Calculated properties

- lonsdaleite-type Sn: DFT (PBEsol) volume 34.8 Å³ per atom; vs observed: Sn (I41/amd): volume 27.05 Å³/atom (diffraction)
- ZrSe<sub>2</sub> in #164, +2% [1-100] uniaxial strain: MACE-MPA-0+D3(BJ) (machine-learned potential) (remark: without LO-TO splitting) highest zone-center phonon 224 cm⁻¹
- Sc3InN4 in R-3m, +2.4% uniaxial strain along [0001]: DFT (PBE) theoretical band gap 0.57 eV
- L21 MnCo<sub>2</sub>Si, sheared by +4.5% between the [110] and [001] axes: AM05 density of states within about 0.2 eV of the Fermi level 0.322 states/eV per atom, mean Fermi velocity 4.860 10⁵ m/s, spin polarisation near the Fermi level 86.30 %, largest spin moment on one atom 2.959 μB, energy relative to the unstrained cell 11.50 meV/atom, shear stress 7.512 GPa; vs observed: unstrained MnCo2Si (L21, Fm-3m): ordered moment 3.6 μB (for Mn)
- Co<sub>8</sub>NbTaTi<sub>2</sub> in #160, +4.5% [11-20] uniaxial strain: DFT (PBE) (remark: doubtful: the average over energy may be far from the value at the Fermi level itself, and can even change the other way) density of states within about 0.4 eV of the Fermi level 1.390 states/eV per atom
- PTaO<sub>4</sub> in #65, under uniaxial strain of +3% in the [010] direction, other dimensions fixed: DFT (PBEsol) (remark: without LO-TO splitting) highest zone-center phonon 759 cm⁻¹
- InGaAlSb3 in Imm2, -1% uniaxial strain along [001]: PBE+D3 volume 31.6 Å³ per atom
- 2H-InCuO<sub>2</sub> in #194: revPBE+D3(BJ) lowest optical phonon at the zone centre (negative if imaginary) 32.10 cm⁻¹